Computed values

Crystal	Symmetry	Case	experimental value	Theory	Remark	Result
(100)-oriented Cl5 Cs1 Pb2 surface	No. 71	8.7 Å thick film	-	HSEsol	-	computed lowest direct band-gap energy E_dir 4.377 eV
AgPbAsS3	P21/c	(001) surface, 7.3 Å film	-	HSE06	-	computed lowest direct band-gap energy E_dir 2.204 eV
(100)-oriented Al1 O6 Ta2 surface	No. 136	9.3 Å thick film	-	r²SCAN+rVV10	-	computed lowest direct band-gap energy E_dir 1.017 eV
(11-20)-oriented ordered Mg0.5Cd0.5Se0.5Te0.5 surface	No. 160	6.6 Å thick film	-	r2SCAN	-	computed lowest direct band-gap energy E_dir 2.415 eV
Bi1 Si1 Te3	No. 148	sheet, 1-layer-thick film	bulk Bi1 Si1 Te3 (R-3): band gap = 0.25 eV (infrared absorption edge)	HSE06+D3	-	computed lowest direct band-gap energy E_dir 2.315 eV; reciprocal of the direction-averaged inverse hole effective mass 0.766 m_0
(010)-oriented Ba1 F4 Mg1 surface	No. 63	14.4 Å thick film	bulk Ba1 F4 Mg1 (Cmc21): optical gap = 9.5 eV (absorption onset from transmission and excitation spectra)	HISS+SOC	-	computed lowest direct band-gap energy E_dir 9.749 eV
Sr3RhN3	P63/m	(0001) surface, 10.5 Å film	-	HSE06	doubtful	computed lowest direct band-gap energy E_dir 0.229 eV
(11-20)-oriented Ba1 Sb2 Zn2 surface	No. 164	9.1 Å thick film	-	HSE06	-	computed lowest direct band-gap energy E_dir 1.413 eV
(11-20)-oriented Pb2 S2 Sn1 Te1 surface	No. 164	4.3 Å thick film	-	HSEsol	-	computed lowest direct band-gap energy E_dir 2.142 eV
(001)-oriented As1 Ge1 Y2 surface	No. 63	4.0 Å thick film	-	HSE06	-	computed lowest direct band-gap energy E_dir 0.624 eV
(100)-oriented Ag1 F1 Sr1 Te1 surface	No. 129	10.7 Å thick film	-	HSE06	-	computed lowest direct band-gap energy E_dir 1.374 eV
cubic CeO2	-	-	smallest direct gap = 3.37 eV (fluorite, powder, diffuse reflectance)	HSE06	-	computed lowest direct band-gap energy E_dir 3.776 eV
(100)-oriented H4 K1 Mg1 Rb1 surface	No. 107	10.1 Å thick film	-	HSE06	-	computed lowest direct band-gap energy E_dir 3.251 eV
S1 Se1 W1	No. 51	-	S1 Se1 W1 (alloy, P63/mmc): optical gap = 1.77 eV (1 layer, micro-photoluminescence peak)	HSE12s	-	computed lowest direct band-gap energy E_dir 1.748 eV; reciprocal of the direction-averaged inverse hole effective mass 0.682 m_0
(100)-oriented As1 Ca1 Li1 surface	No. 129	10.5 Å thick film	-	LDA	-	computed lowest direct band-gap energy E_dir 0.799 eV
(001)-oriented Hf3 N4 surface	No. 12	16.2 Å thick film	bulk Hf3 N4 (I-43d): band gap = 1.8 eV (at an unstated temperature, by x-ray absorption and emission)	HSE06	-	computed lowest direct band-gap energy E_dir 2.171 eV
(100)-oriented Cu1 Ir1 S2 surface	No. 10	11.8 Å thick film	-	HSE06	-	computed lowest direct band-gap energy E_dir 1.653 eV
(010)-oriented In1 Li1 Mg1 O3 surface	No. 44	6.4 Å thick film	-	HSE06	-	computed lowest direct band-gap energy E_dir 3.665 eV
(11-20)-oriented Cl1 Cs1 O3 surface	No. 160	6.3 Å thick film	-	PBEsol	-	computed lowest direct band-gap energy E_dir 5.461 eV
S2 Zr1	No. 166	sheet, thickness of 2 layers	-	HISS	-	computed lowest direct band-gap energy E_dir 3.079 eV; reciprocal of the direction-averaged inverse hole effective mass 0.285 m_0
Ag1 Br1 O2 Sr2	No. 166	-	-	HSE12s	-	computed lowest direct band-gap energy E_dir 4.486 eV
(010)-oriented baddeleyite-type TiO2 surface	No. 14	4.9 Å thick film	bulk TiO2 (anatase, I41/amd): smallest direct gap = 3.98 eV (experiment quoted from earlier work)	HSE06	-	computed lowest direct band-gap energy E_dir 4.448 eV
(010)-oriented Al2 Ga3 N1 P4 surface	No. 8	5.6 Å thick film	-	HISS	-	computed lowest direct band-gap energy E_dir 1.836 eV
Ge3Si	Pmc21	(010) surface, 6.9 Å film, hydrogen-capped	-	HSE12	-	computed lowest direct band-gap energy E_dir 1.976 eV